Computed values

Task: estimate the r2SCAN meta-GGA result for MnCrO3 [Im-3].
Answer: average volume per atom 9.7 Å³ per atom

Task: estimate the r2SCAN meta-GGA result for tetragonal Gd<sub>2</sub>Au<sub>2</sub>Sn [P4<sub>2</sub>/mnm, no. 136].
Answer: average volume per atom 24.0 Å³ per atom

Q: What does r2SCAN meta-GGA give for orthorhombic RbBrF<sub>4</sub> [Amm2, no. 38]?
A: The average volume per atom is 21.4 Å³ per atom.

Task: estimate the r2SCAN+U result for KSrTiOsO6 [F-43m].
Answer: average volume per atom 11.9 Å³ per atom

Q: What does r2SCAN+rVV10 give for monoclinic SrHf<sub>2</sub>O<sub>4</sub>F<sub>2</sub> [P2<sub>1</sub>/c, no. 14]?
A: The average volume per atom is 12.6 Å³ per atom.

Q: What does r2SCAN meta-GGA give for triclinic AgMgF<sub>5</sub> [P-1, no. 2]?
A: The average volume per atom is 13.3 Å³ per atom.

Task: estimate the r2SCAN+rVV10 result for orthorhombic Ca<sub>2</sub>OsC [Immm, no. 71].
Answer: average volume per atom 23.8 Å³ per atom

Task: estimate the r2SCAN meta-GGA result for CsCr2OS2 [Pmma].
Answer: average volume per atom 19.8 Å³ per atom

Task: estimate the r2SCAN meta-GGA result for monoclinic MnFeP [Pm, no. 6].
Answer: average volume per atom 11.9 Å³ per atom

Q: What does r2SCAN+U give for FeTiNbO6 [Pna21]?
A: The average volume per atom is 11.9 Å³ per atom.

Task: estimate the r2SCAN+U+rVV10 result for monoclinic InTiCl<sub>3</sub> [C2/c, no. 15].
Answer: average volume per atom 25.4 Å³ per atom

Task: estimate the r2SCAN+D4 result for triclinic SbPO<sub>2</sub>F<sub>6</sub> [P-1, no. 2].
Answer: average volume per atom 14.0 Å³ per atom

Q: What does r2SCAN meta-GGA give for tetragonal Mn<sub>5</sub>FeGa<sub>2</sub> [P-4m2, no. 115]?
A: The average volume per atom is 13.1 Å³ per atom.

Q: What does r2SCAN+rVV10 give for cubic K<sub>2</sub>TcI<sub>6</sub> [Fm-3m, no. 225]?
A: The average volume per atom is 38.8 Å³ per atom.
When K2TcI6 (P21/c) is measured, the volume is 38.60 Å³/atom (diffraction).

Q: What does r2SCAN meta-GGA give for rhombohedral AgCo<sub>2</sub>SeCl<sub>3</sub> [R-3m, no. 166]?
A: The average volume per atom is 21.4 Å³ per atom.

Task: estimate the r2SCAN+rVV10 result for monoclinic Ca(HSO<sub>4</sub>)<sub>2</sub>·H<sub>2</sub>O [P2/c, no. 13].
Answer: average volume per atom 11.2 Å³ per atom

Q: What does r2SCAN meta-GGA give for hexagonal TiCoB [P-62m, no. 189]?
A: The average volume per atom is 10.1 Å³ per atom.

Q: What does DFT (PBE) give for K3Ni2O4 [Cmcm]?
A: The average volume per atom is 16.7 Å³ per atom.
As measured, it has a volume of 16.02 Å³/atom (diffraction).

Q: What does HSE06 hybrid DFT give for triclinic RbRa<sub>2</sub>Nb<sub>3</sub>O<sub>10</sub> [P1, no. 1]?
A: The average volume per atom is 15.1 Å³ per atom.

Q: What does HSEsol give for rhombohedral ordered ZrBr<sub>0.5</sub>Cl<sub>1.5</sub> [R3m, no. 160]?
A: The average volume per atom is 23.2 Å³ per atom.

Q: What does DFT (PBE) give for monoclinic NaNiMn<sub>2</sub>O<sub>6</sub> [Cm, no. 8]?
A: The average volume per atom is 12.3 Å³ per atom.

Task: estimate the r2SCAN meta-GGA result for CaMnP2 [Amm2, No. 38].
Answer: average volume per atom 19.4 Å³ per atom

Task: estimate the DFT (PBE) result for cubic HgCo<sub>2</sub>S<sub>4</sub> [Fd-3m, no. 227].
Answer: average volume per atom 17.4 Å³ per atom

Q: What does r2SCAN meta-GGA give for double perovskite Ba<sub>2</sub>YRuO<sub>6</sub>?
A: The average volume per atom is 14.6 Å³ per atom.
Experiment gives Ba2YRuO6 (Fm-3m) a volume of 14.50 Å³/atom (diffraction).